Simulation summary

L12 Ag3In, cadmium-for-silver substitution, 1 in 24 / PET-OMat-S (machine-learned potential) / substitutional energy: 0.11 eV
sodium aluminum germanide (NaAlGe) (space group P4/nmm) / PET-OMat-S (machine-learned potential) / ΔEf: -0.20 eV/atom
NaCl-type gallium(III) nitride / GFN1-xTB (tight binding) / volume: 11.0 Å3/atom; vs experimental value: GaN (P63mc): volume 11.52 Å³/atom (diffraction)
In2AlPAs2 (space group Imm2) / SCAN / electron band mass: 0.07 m0
ScInSi2O7 (space group C2), neutral silicon vacancy, 33-atom cell / DFT-PBE / average outward breathing displacement of the defect's nearest neighbours: 0.357 Å / max. displacement of host atoms: 1.247 Å
NaCl-type indium(III) phosphide (1 1 0) surface, 9.7 Å film / PET-OMat-S (machine-learned potential) / surface formation energy: 0.54 J/m²; vs experimental value: InP (F-43m): surface energy 0.86 J/m² ((110) face, fracture surface energy)
Al2NP (11-20) surface (space group R3m), 6.9 Å film / DFT-HSE06 / VBM depth below vacuum: 5.79 eV
ordered Ga0.4Al0.6As0.4Sb0.4P0.2 (space group Cm) / PET-OMAD-S (machine-learned potential) / ΔEf: -0.26 eV/atom
RuCoGeSi (space group P21), (100) surface, 9.2 Å film / DFT-r2SCAN (remark: doubtful) / vacuum work function: 4.35 eV
titanium cobalt palladium germanide (Ti3CoPd2Ge3) (space group Amm2), (0 1 0) surface, 17.2 Å film / PET-OMat-S (machine-learned potential) / surface formation energy: 1.80 J/m²
beryllium yttrium tantalum silicide (Be2YTaSi2) (space group P-3m1), neutral tantalum vacancy, 24-atom cell / DFT-PBEsol / average outward breathing displacement of the defect's nearest neighbours: -0.048 Å / max. displacement of host atoms: 0.091 Å
ordered Hf0.125Ti0.875Si (space group Pm), neutral hydrogen interstitial, 32-atom cell / DFT-PBEsol / D(E) averaged from about 0.4 eV below to about 0.4 eV above EF: 0.397 states/eV per atom
cubic perovskite potassium trifluorozincate (space group Pm-3m) / DFT-PBEsol / electron band mass: 0.44 m0
NiPt (space group R-3m), (11-20) surface, 9.5 Å film / MEAM (force field) / surface formation energy: 2.10 J/m²
Sn3GeO8 (space group Cmmm) / AM05 / calculated widest band gap in the vicinity of the Fermi level: 0.670 eV / calculated electronic gap between occupied and empty levels: 0.670 eV
W-Au compound W3Au5 (space group Im-3m) / DFT-r2SCAN (remark: doubtful: the cell and its end members may not have kept one structure) / enthalpy of mixing ΔH_mix with respect to pure Im-3m tungsten and Im-3m gold: 792.4 meV per atom
Zr3CN2 (0 1 0) surface (space group Immm), 4.6 Å film / DFT-PBE / surface formation energy: 1.54 J/m²
ordered Al0.5Sc0.25In0.25N (space group R3m), germanium-for-indium substitution, 1 in 4 / DFT-PBEsol / substitutional energy: 0.66 eV
TiTaSiGe (1 0 0) surface (space group Pmn2_1), 5.2 Å film / DFT-PBE / mean nearest-neighbour distance: 2.529 Å / film thickness t from the outermost nuclear positions: 4.161 Å / minimum interatomic distance: 2.427 Å
ordered Cd0.2Hg0.8Te (11-20) surface (space group R3m), 6.9 Å film / DFT (LDA) (remark: doubtful: it includes the strain energy of another functional's geometry) / surface formation energy: 0.29 J/m²
ordered Mg0.5Hg0.5Se0.5Te0.25S0.25 (space group Pm) / DFT-PBE / density: 5.440 g/cm^3 / mean nearest-neighbour distance: 2.606 Å / unit-cell parameter a: 7.497 Å / b lattice parameter: 4.384 Å / lattice constant c: 7.562 Å / conventional unit cell angle β: 109.5 deg
ordered W0.5Mo0.5SeTe (space group P-6m2), neutral tungsten vacancy, 24-atom cell / DFT (LDA) (remark: doubtful: the moment doesn't fit the electron count, so bands are partly filled on this k-mesh) / net spin magnetic moment per cell: 0.545 μB / max. atomic spin moment ms: 0.081 μB
ordered W0.75Mo0.25Se2 (space group P-6m2), neutral selenium-on-tungsten antisite defect (site 2 of 2), 36-atom cell, from the pure elements / PET-MAD-S 1.6 (machine-learned potential) (remark: doubtful: it includes the strain energy of another functional's geometry) / ΔEf: 4.84 eV
Nb6PbSn (space group Pm-3) / DFT-PBE / unit-cell parameter a: 5.341 Å
ordered Ga0.5Al0.5P0.5As0.5 (space group P3m1), indium-for-gallium substitution (next to 3 As and 1 P), 1 in 8 / DFT-PBEsol / substitutional energy: 0.55 eV
ordered Hf0.5Zr0.5N (space group P-6m2) / DFT-PBE / bulk modulus K: 254 GPa
hafnium zirconium nitride (HfZr2N3) (space group P-3m1), (10-10) surface, 5.5 Å film / DFT-PBEsol / D(E) averaged from about 0.2 eV below to about 0.2 eV above EF: 0.502 states/eV per atom
vanadium nickel phosphide (VNiP) (space group F-43m), (1 1 0) surface, 5.7 Å film / DFT-PBEsol / vacuum work function: 4.63 eV
indium gallium oxide (InGaO3) (space group Cm), neutral indium vacancy (4-fold site), 30-atom cell / DFT-PBEsol / net spin magnetic moment per cell: 3 μB / max. atomic spin moment ms: 0.728 μB
SnSi3CGe3 (space group Pmm2), In substituting for Sn, 1 in 4 / DFT (LDA) / D(E) averaged from about 0.4 eV below to about 0.4 eV above EF: 0.148 states/eV per atom
ordered TiGe0.5Si1.5 (1 0 0) surface (space group C2), 8.4 Å film / DFT-PBEsol / mean nearest-neighbour distance: 2.539 Å / film thickness t from the outermost nuclear positions: 6.475 Å / minimum interatomic distance: 2.494 Å
zinc-blende cadmium telluride (space group F-43m), manganese-for-cadmium substitution, 1 in 16 / RPBE (remark: doubtful: it includes the strain energy of another functional's geometry) / substitutional energy: 0.41 eV